SevenNet-0 (machine-learned potential) run on ZrSiO4 (P6_3mc), +1% biaxial strain in the (0001) plane finished: energy relative to the unstrained structure = 1.708 meV/atom, half-trace of the in-plane stress tensor (compression negative) = 1.152 GPa
LAK run on IrTi3Si4 (Pm), +1% biaxial strain in the (001) plane finished: DOS within ~0.2 eV of EF = 0.456 states/eV per atom
WC run on SnInAg6 (P4/mmm) finished: DOS within ~0.2 eV of EF = 0.308 states/eV per atom
PBE+D3(BJ) run on WTaS2Se2 (P3m1), +1.5% uniaxial strain along [11-20] finished: lattice parameter a = 3.293 Å, c = 12.34 Å, density ρ = 8.337 g/cm3, average nearest-neighbor distance = 2.475 Å, shortest center-to-vertex distance in the S coordination polyhedron = 2.421 Å, largest S–ligand distance in the first coordination shell = 2.459 Å
PBEsol run on BiLiBr4, freestanding sheet, -0.5% biaxial strain in its plane finished: electron band mass = 0.37 m_0
PBE run on PbGeCO6 (P2), at 2.5 GPa finished: lattice parameter a = 4.753 Å, b-axis length = 5.605 Å, c = 5.111 Å, density ρ = 5.205 g/cm3, average nearest-neighbor distance = 1.590 Å, shortest center-to-vertex distance in the C coordination polyhedron = 1.390 Å
PBEsol run on Sn2NiAg5 (Pmmn), -1.6% biaxial strain in the (100) plane finished: largest Ag–ligand distance in the first coordination shell = 3.020 Å, out-of-plane strain ε⊥ for the (100) orientation = 1.755 %
LDA run on ordered Ga0.75Al0.25Sb (Pmm2) finished: lattice parameter a = 4.298 Å, b-axis length = 8.604 Å, c = 6.066 Å, density ρ = 5.354 g/cm3, average nearest-neighbor distance = 2.627 Å
r2SCAN+rVV10 run on Nb2CN (R-3m), +2% biaxial strain in the (10-10) plane finished: DOS within ~0.2 eV of EF = 0.294 states/eV per atom, average band velocity magnitude at EF = 7.436 10⁵ m/s
PBEsol run on Au2InSb3 (P3m1) finished: DOS within ~0.4 eV of EF = 0.396 states/eV per atom
PBE run on Cd3ZnSe2Te2 (P3m1), -4.5% uniaxial strain along [0001] finished: lowest ω_opt(Γ) (< 0 if imaginary) = 21.06 1/cm
PBEsol run on Ti2ZrN3 (Immm), +0.5% biaxial strain in the (001) plane finished: DOS within ~0.2 eV of EF = 0.413 states/eV per atom, energy relative to the unstrained structure = 0.810 meV/atom, half-trace of the in-plane stress tensor (compression negative) = 2.795 GPa
PBE0 run on In4As3P (P-43m), +2.25% uniaxial strain along [001] finished: theoretical band gap Eg = 0.0 eV
GW (G0W0@PBE) run on ScInN2 (P4/mmm), +2.4% uniaxial strain along [110] finished: theoretical band gap Eg = 0.7 eV
PBEsol+D3(BJ) run on alpha-MgCl2 (R-3m), +2% biaxial strain in the (0001) plane finished: atomic volume = 21 Å^3/atom; vs experiment: unstrained MgCl2 (R-3m): volume = 21.88 Å³/atom (diffraction)
LDA run on PdNiAuAg (Cm) finished: net magnetization = 0.1 μB per atom
WC run on Sb6AlP4As3 (R3m) finished: atomic volume = 30 Å^3/atom
r²SCAN run on RuTaBa2O6 (P4/mmm), -3% uniaxial strain along [100] finished: net magnetization = 0.1 μB per atom
WC run on MnCo (Pm-3m) (remark: doubtful) finished: average band velocity magnitude at EF = 2.964 10⁵ m/s
r²SCAN run on CoFe2MnB2 (Cmm2) (remark: doubtful) finished: atomic volume = 9 Å^3/atom
BLYP run on AuLiSe (P6_3/mmc) (remark: without LO-TO splitting) finished: top zone-centre optical mode = 123 1/cm
r²SCAN run on FeLa2BiO6 (R-3), -0.8% uniaxial strain along [1-100] finished: theoretical band gap Eg = 0.7 eV
PBE run on Fe2CdSr3O6 (C2/m), -0.8% biaxial strain in the (100) plane finished: atomic volume = 14 Å^3/atom
PBEsol run on TiSnSr2O6 (P4/mmm) (remark: doubtful) finished: harmonic mean of the directional hole effective masses = 1.071 m_0
PBEsol run on TaTiO4 (Cmmm), -0.5% biaxial strain in the (100) plane finished: net magnetization = 0.1 μB per atom
EAM (force field) run on Mo2W5 (Fmmm) (remark: without LO-TO splitting) finished: top zone-centre optical mode = 260 1/cm
PBEsol run on ordered Hf0.5Zr0.5O2 (P-4m2) (remark: without LO-TO splitting) finished: top zone-centre optical mode = 656 1/cm
r²SCAN run on Cd5MgS5Se (P3m1), at 0.5 GPa finished: harmonic mean of the directional hole effective masses = 0.499 m_0
AM05 run on Ru2CaSrO6 (Amm2), +0.8% uniaxial strain along [001] (remark: doubtful) finished: largest local magnetic moment (spin contribution) = 0.000 Bohr magnetons
LDA run on GaB3N2P2 (P3m1) finished: DOS within ~0.2 eV of EF = 0.228 states/eV per atom
PBE run on α-NaOH (Cmcm), -1.5% uniaxial strain along [010] finished: lattice parameter a = 3.440 Å, c = 3.423 Å, density ρ = 1.997 g/cm3, average nearest-neighbor distance = 1.423 Å, shortest center-to-vertex distance in the Na coordination polyhedron = 2.324 Å, largest Na–ligand distance in the first coordination shell = 2.449 Å; vs experiment: NaOH (alpha, orthorhombic, Cmcm): a = 3.404 Å (300 K, Cmcm setting, synchrotron powder X-ray diffraction, on the paper's own axes); unstrained NaOH (Cmcm): density = 2.03 g/cm³
LDA run on In2Ga3AlP6 (Cm), at 9 GPa (remark: doubtful: the average over energy may be far from the value at the Fermi level itself, and can even change the other way) finished: DOS within ~0.4 eV of EF = 0.280 states/eV per atom